Computed values

N12 predicts that a neutral Ag vacancy (site 2 of 3) in Au6Ag5Ge (space group Immm, #71) (36-atom cell) has an electronic density of states near the Fermi level (within about 0.4 eV) of 0.306 states/eV per atom.
r²SCANh gives Ti on the Sc site (4-fold site) in Sc2I3 (space group C2/m, #12) (8.33% Ti) (remark: doubtful: the k-mesh, or the interpolation on it, may be too coarse) a calculated largest energy gap near the Fermi level of 1.050 eV and a calculated gap between the highest occupied and lowest unoccupied levels of 1.050 eV.
r²SCAN gives TiCo8 (101) (space group I4/mmm, #139) (9.5 Å film) (remark: doubtful) an average nearest-neighbor distance ⟨dNN⟩ of 2.394 Å, a slab thickness between the outermost nuclei of 8.338 Å and a separation of the closest pair of atoms of 2.331 Å.
mBEEF predicts that Bi substituting for Hg in Ag2HgSnSe2Te2 (space group Fmm2) (1 in 4) has an electronic density of states near the Fermi level (within about 0.4 eV) of 0.144 states/eV per atom.
HSEsol gives a neutral S antisite on the Te site (site 2 of 2) in ordered WS1.5Te0.5 (space group P3m1, #156) (36-atom cell) a calculated largest energy gap near the Fermi level of 0.349 eV and a calculated gap between the highest occupied and lowest unoccupied levels of 0.349 eV.
GGA-PBEsol gives SrCo4RhP2 (space group Immm, #71) a calculated energy band gap of 0.0 eV.
GGA-PBEsol gives Pr2Ni2ON3 (space group Fmmm, #69) a formation enthalpy of -1.2 eV/atom.
GGA-PBEsol gives Al5GaSi6P6 (space group Cm, #8) a bulk elastic modulus of 87 GPa.
PET-OMAD-S (machine-learned potential) gives Pb on the Al site (next to 6 Al, 3 Co, 4 Ir and 1 Pt) in Ir2Co2PtAl5 (space group P-1, #2) (1 in 15) an energy of substitution of 3.8 eV.
HISS+SOC predicts that LiAuC2 (space group P-6m2, #187) has a calculated lowest direct band-gap energy E_dir of 2.603 eV.
r²SCAN gives the (100) surface of Ca3Zn (space group Pnma) (7.9 Å film) an electronic density of states near the Fermi level (within about 0.2 eV) of 1.015 states/eV per atom.
r²SCAN predicts that orthorhombic CaTiO3 (001) (5.3 Å film) has a specific surface energy of 1.1 J m⁻².
r²SCAN predicts that SrPtTeO6 (11-20) (space group P312, #149) (5.2 Å film) has a valence band maximum below the vacuum level of 6.3 eV.
HSEsol predicts that a neutral Se vacancy in Sb2S2Se (space group C2/m, #12) (30-atom cell) has a calculated largest energy gap near the Fermi level of 1.011 eV and a calculated gap between the highest occupied and lowest unoccupied levels of 1.011 eV. Measurements on Sb2S2Se (alloy, Pnma) find a band gap of 1.42 eV (film, optical transmission).
r²SCAN gives Ca2Ag (110) (space group Pnma, #62) (5.3 Å film) a specific surface energy of 0.6 J m⁻².
HSE12s gives Nb3Rh7 (space group C2/m, #12) a calculated energy band gap of 0.0 eV.
optB88-vdW gives Hf2Ta2NbC5 (001) (space group I4/mmm, #139) (11.2 Å film) (remark: doubtful) a vacuum work function of 3.9 eV.
r²SCAN predicts that the (10-10) surface of InGaO2 (space group R-3m) (5.2 Å film) has an average nearest-neighbor distance ⟨dNN⟩ of 1.904 Å, a slab thickness between the outermost nuclei of 5.755 Å and a separation of the closest pair of atoms of 1.771 Å.
PET-OMat-S (machine-learned potential) predicts that Ga on the Sn site in A15 Nb3Sn (space group Pm-3n, #223) (1 in 8) has an energy of substitution of 0.1 eV.
GGA-PBEsol predicts that Cu2HfSe2S (space group P2_1/m, #11) has a volume per atom of 19 Å³ per atom.
r²SCAN+rVV10 predicts that CaSc2MoO6 (space group R3) has a calculated largest energy gap near the Fermi level of 2.597 eV and a calculated gap between the highest occupied and lowest unoccupied levels of 0.000 eV.
GGA-PBEsol predicts that a neutral Mg vacancy in MgRuCoGe (space group F-43m, #216) (32-atom cell) has an electronic density of states near the Fermi level (within about 0.4 eV) of 0.893 states/eV per atom.
GGA-PBEsol predicts that Ba substituting for Sr in Sr6TiO8 (space group Fm-3m) (1 in 12) has an a-axis lattice constant of 10.01 Å, an average distance from the impurity site to the 6 nearest atoms of 2.594 Å and a relative variation of the volume per atom of 1.684 %.
r²SCAN+SOC gives ScCoBN (space group P4/nmm) an electronic density of states near the Fermi level (within about 0.4 eV) of 0.334 states/eV per atom.
HSE gives Cd2Zn2S3Se (space group Cm, #8) an average nearest-neighbor distance around Cd (CN = 4) of 2.548 Å.
PET-OMat-S (machine-learned potential) predicts that Hf2NiGeSi (010) (space group C2/m, #12) (5.8 Å film) has a specific surface energy of 2.0 J m⁻².
GGA-PBEsol predicts that Ga on the Ge site in ScAgGe (space group P-6m2, #187) (1 in 12) has an electronic density of states near the Fermi level (within about 0.4 eV) of 0.378 states/eV per atom.
HSE predicts that Ge on the Si site in Ta2MoSi2 (space group P4/mbm, #127) (1 in 12) has an energy of substitution of 0.8 eV.
GGA-PBEsol predicts that a (10-10)-oriented film of Mn3Ga (about 9 Å thick, with Zn for the outermost Ga) (remark: doubtful) has a vacuum work function of 4.9 eV.
HSE predicts that TaCo3 (space group I4/mmm, #139) has an electronic density of states near the Fermi level (within about 0.4 eV) of 0.350 states/eV per atom, a spin polarisation in the vicinity of the Fermi level of -31.79 % and a largest local magnetic moment (spin contribution) of 1.738 Bohr magnetons.
GGA-PBEsol gives Rh3Ga (111) (space group Pm-3m, #221) (8.8 Å film) a specific surface energy of 1.7 J m⁻².
r²SCAN+rVV10 predicts that a neutral Al vacancy (site 5 of 5) in Ti3Ru8Al5 (space group I4mm, #107) (32-atom cell, from the pure elements) (remark: doubtful: it includes the strain energy of another functional's geometry) has a formation energy of 4.8 eV.